SevenNet-l3i5+D3(BJ) (machine-learned potential) gives monoclinic ordered In0.6Ga0.4As0.3P0.5Sb0.2 (Cm, monoclinic) a bulk modulus of 57 GPa.
DFT (r2SCAN) predicts that an orthorhombic Al4AuBa2Pt(0 1 0) slab (Amm2, orthorhombic) (6.4 Å film) has a mean distance to the nearest neighbour of 2.663 Å, a distance between the film's outermost nuclei of 5.509 Å and a shortest distance between two atoms of 2.405 Å.
MS-PBEl gives a tetragonal Nb2Ta(0 0 1) slab (I4/mmm, tetragonal) (9.8 Å film) a calculated band gap of 0.00 eV.
DFT (LDA) gives hexagonal CuMgP (P63mc, hexagonal) a calculated band gap of 0.31 eV.
DFT (LDA) gives an arsenopyrite-type AsFeSe(0 1 0) slab (5.8 Å film) an ionization energy of 4.81 eV.
DFT (PBEsol) gives a tetragonal AgFeZr4(1 0 1) slab (P4/mcc, tetragonal) (8.4 Å film) a density of states within about 0.2 eV of the Fermi level of 1.115 states/eV per atom.
hybrid DFT (HSE06) predicts that Ba3V2O8 (R-3m) has a lattice constant a of 5.806 Å and a lattice constant c of 21.26 Å. When it is measured, a = 5.781, c = 21.289 Å (powder X-ray diffraction).
vdW-DF-cx predicts that the point defect Ga_Mg in karrooite (magnesium dititanate) (25% Ga) (remark: doubtful) has a net spin moment of the cell of 0.452 μB and a largest spin moment on one atom of 0.067 μB.
N12 gives a hexagonal FeMn(11-20) slab (P-6m2, hexagonal) (6.1 Å film) (remark: doubtful: it includes the strain energy of another functional's geometry) a surface energy of 3.38 J/m2.
DFT (r2SCAN) gives trigonal O6Os2Sr (P-31m, trigonal) an elastic constant C44 of 40.05 GPa, a Poisson's ratio (Hill average) of 0.345, a longitudinal speed of sound in a polycrystal of 4.527 km/s, a transverse speed of sound in a polycrystal of 2.202 km/s and an elastic Debye temperature of 305.5 K.
rVV10 predicts that the point defect Mo_Te⁰ (next to 3 Mo) in orthorhombic ordered W0.25Mo0.75STe (Pmm2, orthorhombic) (24-atom cell, from the pure elements) has a formation energy of 4.19 eV.
hybrid DFT (HSE06) gives the point defect Cu_Ti⁰ in tetragonal CuRhTi (I4mm, tetragonal) (27-atom cell) a density of states within about 0.4 eV of the Fermi level of 0.320 states/eV per atom.
r2SCAN+SOC gives hexagonal C2Mo3N2Ta (P-6m2, hexagonal) a formation energy of -0.52 eV/atom.
HISS+SOC predicts that a two-dimensional crystal of monoclinic Bi2I2STe (Pm, monoclinic) (1 layer) has a calculated smallest direct gap of 1.449 eV.
r2SCAN+SOC gives a tetragonal LaMg8(1 1 0) slab (I4/mmm, tetragonal) (20.3 Å film) a density of states within about 0.2 eV of the Fermi level of 0.516 states/eV per atom.
MACE-MPA-0 (machine-learned potential) predicts that Nb4Ru5Zn (P4/mmm) has a formation energy of -0.23 eV/atom.
SevenNet-l3i5 (machine-learned potential) predicts that U2PN2 (I4/mmm) has a shear modulus (Hill average) of 19.28 GPa, a Young's modulus (Hill average) of 54.39 GPa, an elastic constant C11 of 176.6 GPa, an elastic constant C12 of 73.57 GPa, an elastic constant C13 of 67.47 GPa and an elastic constant C33 of 147.2 GPa.
r2SCAN+SOC gives the (110) surface of LaRhP (I41md) (5.8 Å film) a work function of 3.27 eV.
hybrid DFT (HSE06) gives monoclinic ordered Ag2HgSi0.5Ge0.5STe3 (Cm, monoclinic) a density of 6.089 g/cm³, a mean distance to the nearest neighbour of 2.484 Å, a lattice constant a of 12.12 Å, a lattice constant b of 8.719 Å, a lattice constant c of 9.102 Å and a β of the conventional cell of 91.67 °.
DFT (PBEsol) predicts that the (110) surface of ZrGeO4 (I41/amd) (4.7 Å film) has a surface energy of 1.14 J/m2.
TM gives Ca2ScPd3As4 (P-4m2) a density of states within about 0.4 eV of the Fermi level of 0.381 states/eV per atom.
HSE03 gives a slab cut parallel to the (010) plane of CaMg5Sn6 (about 14 Å thick ({110} on the underlying tetragonal axes)) (remark: doubtful) a density of states within about 0.2 eV of the Fermi level of 0.401 states/eV per atom.
DFT (PBEsol) predicts that the (110) surface of Ca3Mg2Al (P4/mmm) (5.4 Å film) has a density of states within about 0.2 eV of the Fermi level of 1.060 states/eV per atom.
r2SCAN+D3(BJ) gives a neutral Hf interstitial in Hf2ZrTiO8 (P-42m) (24-atom cell, from the pure elements) a formation energy of 2.95 eV.